Simulation summary

pyrochlore Sn2Ta2O7 was studied in PBE0@PBE, where its computed band gap equals 3.36 eV. trigonal Te (P3_221, #154) (pressurized to 1.5 GPa) was studied in r2SCAN+D3(BJ) (remark: doubtful: the gap is so narrow that the bands may be crossed or inverted), where its computed band gap equals 0.14 eV. In the lab, Te (hexagonal, P3121) at ambient pressure shows a band gap of 0.33 eV. Within DFT (PBE), trigonal CdZnS2 (P3m1, #156) is found to have a computed band gap of 1.27 eV. Within HSE06@PBE, ζ-Nb2O5 is found to have a computed band gap of 4.56 eV. Experiment gives Nb2O5 (phase not stated) a band gap of 3.4 eV (n-type). Within DFT (PBE), As2SiWO8 (Pm) is found to have a computed band gap of 2.10 eV. trigonal Ca2Bi2Se5 (P-3m1, #164) was studied in LDA (VWN), where its computed band gap equals 0.70 eV. cubic BaSnO3 was studied in DFT-LDA (remark: doubtful), where its computed band gap equals 1.05 eV. Experimentally, BaSnO3 (Pm-3m) has a band gap of 2.99 eV (cubic perovskite, single crystal, 297 K, indirect, optical transmission). Within optB86b-vdW, ZrBr4 (P2/c) (-3% biaxial strain in the (001) plane) is found to have a computed band gap of 2.71 eV. A two-dimensional crystal of InS (constrained to the InSe lattice) was studied in DFT (PBEsol), where its computed band gap equals 0.97 eV. Within DFT (PBE), hexagonal CsBa2AsBr2 (P-6m2, #187) ((0001)-plane biaxial strain: -1.5%) is found to have a computed band gap of 1.02 eV. Within DFT-LDA, trigonal SbI3 (P-31m, #162) is found to have a computed band gap of 1.65 eV. When SbI3 (R-3) is measured, the band gap is 2.2 eV. Within DFT (PBE), trigonal RuCoNiSi6 (P3m1, #156) (under uniaxial strain of +1% in the [11-20] direction) is found to have a computed band gap of 0.00 eV. Within r2SCAN meta-GGA, YSn3 (Fm-3m) is found to have a computed band gap of 0.00 eV. Within HSE06@PBE, hexagonal Ba3BPO3 (P6_3/mmc, #194) (under biaxial strain of +2% in the (0001) plane, other dimensions fixed) is found to have a computed band gap of 2.18 eV. rhombohedral InSbNi2O6 (R3, #146) was studied in HSEsol, where its computed band gap equals 2.49 eV. trigonal TlAlPAs (P3m1, #156) (constrained to the InAlPAs lattice) was studied in HSE06 hybrid DFT, where its computed band gap equals 0.47 eV. Pb2TiSnO6 (P4/mmm) was studied in mBJ, where its computed band gap equals 3.03 eV. Mn3Se2 (P4mm) (+2.25% shear strain between [100] and [001]) was studied in DFT (PBEsol), where its computed band gap equals 0.00 eV. rock-salt AgCl (constrained to the AgBr lattice) was studied in revPBE, where its computed band gap equals 1.07 eV. When unstrained AgCl (Fm-3m) is measured, the band gap is 3.25 eV (0 K, indirect). Within PBE+D3, trigonal RbAg3O2 (P-3m1, #164) is found to have a computed band gap of 1.27 eV. ZrW3Si4 (Pmm2) was studied in DFT-LDA, where its computed band gap equals 0.00 eV. Within r2SCAN meta-GGA, rock-salt BaS (Fm-3m) is found to have a computed band gap of 2.53 eV. When BaS (Fm-3m) is measured, the band gap is 3.81 eV (an indirect gap, at an unstated temperature). orthorhombic SnSi3Ge4 (Amm2, #38) (uniaxial [010] strain of +2.4%, laterally clamped) was studied in HSE06 hybrid DFT, where its computed band gap equals 0.41 eV. Within HSE06 hybrid DFT, a two-dimensional crystal of GeSb2STe3 (uniaxial ε = -1.6% along the shortest lattice translation) is found to have a computed band gap of 0.46 eV. KLiNb2S6 (R32) was studied in DFT (PBE), where its computed band gap equals 0.00 eV. monoclinic InTe (C2/m, #12) was studied in WC (remark: doubtful: the gap is so narrow that the bands may be crossed or inverted), where its computed band gap equals 0.03 eV. Experimentally, InTe (I4/mcm) has a band gap of 0.22 eV (polycrystal, optical absorption). GeSiC2 (P-6m2) was studied in DFT-LDA, where its computed band gap equals 1.35 eV. tetragonal La2ScAlO6 (P4/mmm, #123) (constrained to the La2FeAlO6 lattice) was studied in DFT (PBE), where its computed band gap equals 2.90 eV. Within DFT-LDA, orthorhombic Cd2ZnS2Se (Imm2, #44) ((010)-plane biaxial strain: -0.8%) is found to have a computed band gap of 0.78 eV. Within r2SCAN meta-GGA, monoclinic ZrHf3O8 (P2/m, #10) is found to have a computed band gap of 4.33 eV. Mg2Hg3Zn3S8 (P3m1) (-1% biaxial strain in the (0001) plane) was studied in GLLB-SC, where its computed band gap equals 1.20 eV. Within SCAN, tetragonal Fe2PtNi9 (P4/mmm, #123) is found to have a computed band gap of 0.00 eV.